Computed values

## beta-TcCl₃
r2SCAN+rVV10 results
lattice constant a: 6.047 Å
lattice constant b: 9.480 Å
lattice constant c: 6.230 Å

## Ru₇IrSi₈ in Fmmm
r2SCAN results
lattice constant a: 5.843 Å
lattice constant b: 8.257 Å
lattice constant c: 16.55 Å

## Sc3UCo6Ge2 in P3m1, Si substituting for Ge (site 1 of 2), 16.7% Si
r2SCAN results
lattice constant a: 5.041 Å
lattice constant c: 7.547 Å
mean distance from the doped site to its 6 nearest neighbours: 2.376 Å
change in volume per atom: -0.509 %

## ordered PtSSe₀.₂₅Te₀.₇₅ in Cm, As dopant on a S site (As_S) (site 1 of 3), 1 in 12
PBEsol results
lattice constant a: 10.05 Å
lattice constant b: 7.569 Å
lattice constant c: 8.224 Å
mean distance from the doped site to its 3 nearest neighbours: 2.529 Å
change in volume per atom: -0.713 %

## Ir₃RhAl₆ in P3m1
r2SCAN results
lattice constant a: 4.171 Å
lattice constant c: 10.25 Å

## Pd₂Si in P31m, Ge dopant on a Pd site (Ge_Pd) (4-fold site), 1 in 18
r2SCAN results
lattice constant a: 6.572 Å
lattice constant c: 3.422 Å
mean distance from the doped site to its 4 nearest neighbours: 2.599 Å
change in volume per atom: 1.311 %

## diamond cubic Sn, substitutional Ni (Ni_Sn), 1 in 32
r2SCAN results
lattice constant a: 6.511 Å
mean distance from the doped site to its 4 nearest neighbours: 2.468 Å
change in volume per atom: -2.549 %

## TaWMo2Se8 in P-6m2, Hf substituting for Mo, 1 in 6
r2SCAN+rVV10 results
lattice constant a: 3.375 Å
lattice constant c: 26.05 Å
mean distance from the doped site to its 6 nearest neighbours: 2.631 Å
change in volume per atom: 1.413 %

## ordered CdS₀.₄Se₀.₆ in Cm, Li dopant on a Cd site (Li_Cd) (site 4 of 5), 1 in 15
r2SCAN results
lattice constant a: 7.358 Å
lattice constant b: 4.246 Å
lattice constant c: 17.52 Å
mean distance from the doped site to its 4 nearest neighbours: 2.521 Å
change in volume per atom: -1.263 %

## Y8Pt3PSe4 in R-3m, Pb substituting for Pt, 1 in 6
r2SCAN results
lattice constant a: 8.118 Å
lattice constant c: 20.82 Å
mean distance from the doped site to its 6 nearest neighbours: 2.991 Å
change in volume per atom: 1.680 %

## ordered Sn₀.₂₅Ge₀.₇₅Se₀.₂₅Te₀.₇₅ in Pm
r2SCAN results
lattice constant a: 7.272 Å
lattice constant b: 4.193 Å
lattice constant c: 7.828 Å

## fcc Ni
r2SCAN results
lattice constant a: 3.480 Å
observed: a = 3.524 Å (face-centered cubic, 300 K)

## Mg2InSbO6 in R3, Bi substituting for Sb, 14.3% Bi
HSE06 results
lattice constant a: 5.252 Å
lattice constant c: 14.12 Å
mean distance from the doped site to its 6 nearest neighbours: 2.085 Å
change in volume per atom: 0.664 %

## ordered MgW₀.₅Mo₀.₅O₃ in R3
r2SCAN results
lattice constant a: 5.179 Å
lattice constant c: 14.08 Å

## Cu2SnS3 in Imm2
r2SCAN results
lattice constant a: 3.876 Å
lattice constant b: 11.49 Å
lattice constant c: 5.385 Å
density: 4.736 g/cm³
mean distance to the nearest neighbour: 2.318 Å
mean distance from Sn to its 4 nearest neighbours: 2.463 Å
observed: Cu2SnS3 (cubic, F-43m): density = 4.69 g/cm³ (X-ray density)

## ordered Cd₀.₅Mg₀.₅S₀.₂₅Se₀.₇₅ in Cm
HSE06 results
lattice constant a: 7.347 Å
lattice constant b: 4.241 Å
lattice constant c: 13.73 Å
density: 4.211 g/cm³
mean distance to the nearest neighbour: 2.558 Å
mean distance from Cd to its 4 nearest neighbours: 2.618 Å